Computed values

Crystal, Symmetry, System, Theory, Remark, Result, experiment
ThCr2Si2-type BaCo2As2, I4/mmm, "Zn substituting for Co, 25% Zn", GGA-PBEsol, -, average DOS within approximately ±0.4 eV of the Fermi level 0.801 states/eV per atom; spin polarization around the Fermi energy -4.94 %; net spin magnetization integrated over the cell 1.873 μ_B; maximum local spin moment 0.658 μ_B, -
CoAgCu2, P4/mmm, "(110) surface, 5.7 Å film", GGA-PBE, -, net magnetic moment μ 0.44 μB/atom, -
cubic vanadium carbide, -, "neutral carbon vacancy defect (Va_C), 32-atom simulation cell, C-rich chemical potentials", GGA-PBE, doubtful: it includes the strain energy of another functional's geometry, energy of formation -0.50 eV, -
Na2ZnTaO4, "P-6m2, hexagonal", -, GGA-PBE, doubtful, average DOS within approximately ±0.4 eV of the Fermi level 0.124 states/eV per atom, -
Co3Pd, "Pmm2, orthorhombic", "silver-for-palladium substitution (Ag_Pd), 1 of 8 replaced", DFT-LDA, -, substitution energy 1.05 eV, -
Ba2InBi, "Amm2, orthorhombic", "(010)-oriented surface, 10.6 Å thick film", GGA-PBE, -, average DOS within approximately ±0.2 eV of the Fermi level 1.019 states/eV per atom, -
YAlN2, R-3m, "(11-20) surface, 9.6 Å film", HSE06 hybrid DFT, -, electron affinity (EA) 1.52 eV, -
Ca2CuO2Br2, "I4/mmm, tetragonal", "two-dimensional structure, 3 ML", PBE+D3(BJ), -, average DOS within approximately ±0.2 eV of the Fermi level 0.123 states/eV per atom, -
zinc-blende ZnS, F-43m, "(110) surface, 15.4 Å film", DFT-LDA, -, electron affinity (EA) 4.09 eV, "electron affinity 3.8 eV ((110) face, photoemission ionisation energy minus band gap)"
MoCu2Al, P4/mmm, "(110) surface, 5.9 Å film", DFT-LDA, -, computed bandgap 0.00 eV, -
HfCoNiSi2, I-4m2, -, DFT-LDA, -, average DOS within approximately ±0.2 eV of the Fermi level 0.752 states/eV per atom; maximum local spin moment 0.000 μ_B, -
RuFe2Ni3, P4/mmm, -, GGA-PBE, -, average DOS within approximately ±0.2 eV of the Fermi level 0.901 states/eV per atom; spin polarization around the Fermi energy -15.18 %; maximum local spin moment 2.682 μ_B, -
Ga2AlP3, "P3m1, trigonal", -, PET-MAD-S 1.6 (machine-learned potential), -, volume per atom 20.3 Å3/atom, -
TaW, "Cmmm, orthorhombic", "neutral nitrogen at an interstitial site (N_i), 32-atom supercell", GGA-PBE, -, average DOS within approximately ±0.4 eV of the Fermi level 0.620 states/eV per atom, -
rhombohedral ZIS, "R3m, rhombohedral", "antimony-for-sulfur substitution (Sb_S) (next to 3 In), 25% Sb doping", r2SCAN+D4, -, computed energy gap between occupied and unoccupied states 0.000 eV, -
NiFe, P-6m2, "(11-20) surface, 4.9 Å film", PET-OMat-S (machine-learned potential), -, surface formation energy 2.39 J m⁻², -
BaNi2Al9, "P6/mmm, hexagonal", -, GGA-PBEsol, -, formation energy from the elements -0.38 eV per atom, -
Sc3AlN4, R-3m, "(11-20) surface, 7.7 Å film", optB88-vdW, -, ionisation energy 3.68 eV, -
ZrSnSeS3, -, two-dimensional structure, HSE06 hybrid DFT, doubtful: so small a gap may close between the k-points, computed bandgap 0.09 eV, -
FeCoB2, Amm2, "(010) surface, 5.7 Å film", GGA-PBE, -, net magnetic moment μ 0.45 μB/atom, -
BaSrZr2O6, "I-42m, tetragonal", "(100)-oriented surface, 5.9 Å thick film", GGA-PBE, -, electron affinity (EA) 1.43 eV, -
TiVSi4, F222, "(110) surface, 8.1 Å film", GGA-PBE, -, average DOS within approximately ±0.2 eV of the Fermi level 0.671 states/eV per atom, -
MgH4O2Cl2, "C2/m, monoclinic", "neutral hydrogen vacancy defect (Vac_H), 36-atom supercell", GGA-PBE, -, average nearest-neighbor outward relaxation at the defect site 0.558 Å; largest host-atom relaxation distance 0.703 Å, -
Ce2ZrO6, "P-3m1, trigonal", "(10-10)-oriented surface, 13.2 Å thick film", GGA-PBE, -, computed Eg (direct) 1.768 eV, -